Calculations on sodium cobalt pyrophosphate [P-42_1m] with r²SCAN+U+rVV10 yield a volume of 12.5 A^3/atom.
With r²SCAN+U, we obtain for MnZrO3 [P6_3cm] a volume of 12.2 A^3/atom.
With r²SCAN+U, we obtain for Cu2WO6 [P4_2/mnm] a volume of 10.2 A^3/atom.
Calculations on FeTaO4 [Cm] with r2SCAN yield a volume of 12.7 A^3/atom.
With r2SCAN, we obtain for TiTa2NbFe8Sn4 [P4/mmm] a volume of 14.7 A^3/atom.
As measured, OsB2 (Pmmn) has a volume of 9.18 Å³/atom (diffraction). Calculations on orthorhombic osmium diboride with r2SCAN yield a volume of 9.2 A^3/atom.
With r²SCAN+rVV10, we obtain for SnS3 [P21212] a volume of 23.3 A^3/atom.
Calculations on FePdAs3Se [P2_1] with PBEsol yield a volume of 16.6 A^3/atom.
With r2SCAN, we obtain for lanthanum monofluoride [C2] a volume of 21.7 A^3/atom.
Calculations on NiScAlS4 [Pnma] with r²SCAN+rVV10 yield a volume of 19.1 A^3/atom.
Calculations on Ag2HfSiO5 [Pna2_1] with r²SCAN+rVV10 yield a volume of 13.1 A^3/atom.
With r²SCAN+rVV10, we obtain for CuAl2SiTe6 [P1] a volume of 30.7 A^3/atom.
Measurements on MgIn2S4 (Fd-3m) find a volume of 21.80 Å³/atom (diffraction). Calculations on magnesium indium sulfide [Imma] with r2SCAN yield a volume of 22.2 A^3/atom.
Calculations on K3MnGa2O6(OH)4 [Cm] with r2SCAN yield a volume of 14.8 A^3/atom.
Calculations on BiGa2O5 [P-1] with r²SCAN+rVV10 yield a volume of 11.6 A^3/atom.
With r²SCAN+rVV10, we obtain for CuCdSi3As5 [P21] a volume of 21.6 A^3/atom.
With r2SCAN, we obtain for Zn3GaN3 [P2_1/m] a volume of 11.6 A^3/atom.
With r2SCAN, we obtain for GeMo2N4 [R3m] a volume of 10.8 A^3/atom.
With r²SCAN+rVV10, we obtain for CuMg2InSe4 [I-4] a volume of 25.1 A^3/atom.
Calculations on Lu4FeSbO10 [Pm] with r²SCAN+U yield a volume of 12.5 A^3/atom.
Calculations on LaMg2MnGaP4 [P2_1/m] with r²SCAN+rVV10 yield a volume of 22.6 A^3/atom.
With r2SCAN, we obtain for BaGdO [P4/nmm] a volume of 35.2 A^3/atom.
With r2SCAN, we obtain for BaTa3Zn5 [P-3m1] a volume of 21.4 A^3/atom.
Calculations on LaYMo2N6 [C2/c] with r2SCAN yield a volume of 15.2 A^3/atom.